DFT results

PBE+D3 gives MgCu2-type ZrV2 a formation energy of 0.06 eV per atom.
HSE06+D3 gives cubic SrCl2 (remark: of the electrons alone, at long wavelengths) a refractive index of 1.67 and a birefringence of 0.000. In experiments on it, the refractive index is 1.65 (at 589 nm).
DFT-PBEsol predicts that KNbO3 (Pm-3m) has a volume of 12.7 Å³ per atom. Measurements on KNbO3 (P4mm) find a volume of 12.98 Å³/atom (diffraction).
DFT-PBE predicts that KInS2 (C2/c) has a volume of 29.4 Å³ per atom. Experimentally, it has a volume of 27.91 Å³/atom (diffraction).
B3LYP gives BaMn2P2 (I4/mmm) a formation energy of -1.05 eV per atom.
rev-vdW-DF2 gives red bronze KMo3O9 (C2/m) a magnetic moment of 0.00 μB per atom.
HSE06+D3 predicts that Li2GeO3 (Cmc2_1) has a static dielectric constant of 6.2. Experimentally, it has a static permittivity of 6.36 (powder, Hakki-Coleman microwave resonator).
PET-OMat, Reuss's bound at 300 K, on a structure that the potential relaxed and DFT didn't gives K2Mg(CO3)2 (R-3m) a bulk modulus of 31 GPa. Experiment gives it a bulk modulus of 57 GPa (single crystal, synchrotron single-crystal XRD in a diamond-anvil cell).
RPBE gives Ru3Sn7 (Im-3m) a lattice constant a of 9.540 Å. In experiments on Ru3Sn7 (Im-3m), a = 9.353 Å (293 K, diffraction).
mTASK gives BaAg2SnS4 (I222) (geometry: r2SCAN) a calculated band gap of 1.66 eV. In experiments on it, the band gap is 1.77 eV (orthorhombic, single crystal).
HSE06+D3 predicts that GdIn3 (Pm-3m) has a formation energy of -0.58 eV per atom.
MS2 predicts that antifluorite Be2B (Fm-3m) has a lattice constant a of 4.556 Å. In the lab, it shows a = 4.661 Å (fluorite type).
G0W0@r²SCAN, plus r²SCAN's shift by spin-orbit coupling gives Ba2BiInSe5 (Cmc2_1) (at the r2SCAN+rVV10 geometry) a calculated band gap of 1.98 eV. Experiment gives it a band gap of 1.4 eV.
optB86b-vdW predicts that PtHg2 (P4/mmm) has a formation energy of -0.04 eV per atom. When it is measured, the formation enthalpy is -5.5 kcal/mol.
HSE06+D3 gives Ca2AlNbO6 (P21/c) an electronic permittivity of 4.00.
SCAN gives AgVO2(IO3)2 (Pccn) a volume of 13.8 Å³ per atom.